{"formula": "SrCo3O4", "sg": "P4/mmm, no. 123", "xc": "optB88-vdW+U", "magnetic moment [μB/atom]": 1.12}
{"formula": "Fe2CuAl3", "sg": "P4/mmm, no. 123", "case": "+0.75% [110] uniaxial strain", "xc": "DFT (PBEsol)", "magnetic moment [μB/atom]": 0.06}
{"formula": "C15 LaCo2", "xc": "vdW-DF-C09", "magnetic moment [μB/atom]": 0.06}
{"formula": "LaTiO", "sg": "P4/nmm, no. 129", "xc": "rVV10", "magnetic moment [μB/atom]": 0.24}
{"formula": "TaCo3S4", "sg": "P-43m, no. 215", "xc": "DFT (r2SCAN)", "remark": "not the ground state", "magnetic moment [μB/atom]": 0.75}
{"formula": "MnSeF", "sg": "P3m1, no. 156", "case": "[11-20], [1-100] shear strain component = +2.25%", "xc": "MS-PBEl", "magnetic moment [μB/atom]": 1.33}
{"formula": "fct CoPt", "case": "-2% [001] uniaxial strain", "measured": "unstrained CoPt (P4/mmm): net moment 1.2 μB/atom", "xc": "TM", "magnetic moment [μB/atom]": 1.14}
{"formula": "InPbCrF6", "sg": "P3, no. 143", "xc": "TM", "magnetic moment [μB/atom]": 0.33}
{"formula": "Ba2LaRuO6", "sg": "P-1, no. 2", "case": "ε_biax = +1% in the (100) plane", "xc": "r2SCAN+rVV10", "remark": "not the ground state", "magnetic moment [μB/atom]": 0.30}
{"formula": "CoNi3Ag2", "sg": "P2/m, no. 10", "case": "cell parameters taken from CoNi3Cu2", "xc": "PBEsol+SOC", "magnetic moment [μB/atom]": 0.47}
{"formula": "AcCuF6", "sg": "C2/m, no. 12", "case": "under an applied pressure of 7.5 GPa", "xc": "hybrid DFT (HSE06)", "magnetic moment [μB/atom]": 0.00}
{"formula": "Co2AlSi", "sg": "Immm", "xc": "AM05", "magnetic moment [μB/atom]": 0.26}
{"formula": "MnGa4", "sg": "Im-3m", "case": "at 8 GPa", "xc": "DFT (LDA)", "magnetic moment [μB/atom]": 0.00}
{"formula": "Co5Ga", "sg": "Cmmm, no. 65", "xc": "DFT (LDA)", "magnetic moment [μB/atom]": 1.05}
{"formula": "TiCo5", "sg": "P-62m, no. 189", "xc": "DFT (PBEsol)", "magnetic moment [μB/atom]": 0.81}
{"formula": "ReTiMo2Te8", "sg": "Pmm2, no. 25", "xc": "M06-SX", "magnetic moment [μB/atom]": 0.05}
{"formula": "Sc3VO4Br4", "sg": "Fmm2, no. 42", "case": "under an applied pressure of 1.5 GPa", "xc": "rVV10", "magnetic moment [μB/atom]": 0.17}
{"formula": "CrPb2", "sg": "P6222, no. 180", "xc": "DFT (PBEsol)", "remark": "not the ground state", "magnetic moment [μB/atom]": 1.36}
{"formula": "Sc2IrCo", "sg": "Fm-3m, no. 225", "xc": "PBEsol+SOC", "magnetic moment [μB/atom]": 0.06}
{"formula": "Nd3SnN", "sg": "Pm-3m, no. 221", "xc": "DFT (PBEsol)", "magnetic moment [μB/atom]": 2.17}
{"formula": "Ni2PbO4", "sg": "Fd-3m, no. 227", "xc": "mBEEF", "magnetic moment [μB/atom]": 0.57}
{"formula": "TlCoF6", "sg": "R-3", "xc": "DFT (PBEsol)", "magnetic moment [μB/atom]": 0.50}
{"formula": "MnMgC2O6", "sg": "R-3, no. 148", "xc": "DFT (r2SCAN)", "magnetic moment [μB/atom]": 0.50}
{"formula": "Ta2FeCoNi4", "sg": "Cmmm, no. 65", "xc": "hybrid DFT (HSE06)", "remark": "doubtful: the cell isn't fully relaxed", "magnetic moment [μB/atom]": 0.56}
{"formula": "SmNi2P2", "sg": "Fmmm, no. 69", "case": "under biaxial strain of +3% in the (001) plane, other dimensions fixed", "xc": "HSE03", "magnetic moment [μB/atom]": 0.00}
{"formula": "L12 MnNi3", "sg": "Pm-3m", "case": "-1% uniaxial strain along [110]", "measured": "unstrained Ni0.75Mn0.25 (Pm-3m): saturation moment per atom 1.02 μB (atomically ordered)", "xc": "hybrid DFT (HSE06)", "magnetic moment [μB/atom]": 1.46}
{"formula": "MnCr2S4", "sg": "P-1, no. 2", "measured": "MnCr2S4 (Fd-3m): saturation moment per atom 0.1857 μB (powder, 4.2 K, magnetisation)", "xc": "DFT (r2SCAN)", "remark": "doubtful", "magnetic moment [μB/atom]": 0.00}
{"formula": "HfTi3Zn2", "sg": "P-3m1", "case": "on the lattice of HfTi3Al2", "xc": "DFT (PBEsol)", "magnetic moment [μB/atom]": 0.17}
{"formula": "MgMnNi4Au2N2", "sg": "I4/mmm, no. 139", "case": "ε_biax = -1% in the (100) plane", "xc": "hybrid DFT (HSE06)", "remark": "not the ground state", "magnetic moment [μB/atom]": 0.56}
{"formula": "Co3Al2Ge", "sg": "Cmmm, no. 65", "xc": "r2SCAN+rVV10", "magnetic moment [μB/atom]": 0.27}
{"formula": "CrRu2Si", "sg": "R-3m", "xc": "WC", "magnetic moment [μB/atom]": 0.00}
{"formula": "Co2FeSi", "sg": "Fm-3m", "case": "-2.4% uniaxial strain along [001]", "measured": "unstrained Co2FeSi (L2_1 Heusler, Fm-3m): saturation moment per atom 1.5 μB", "xc": "DFT (PBEsol)", "magnetic moment [μB/atom]": 1.30}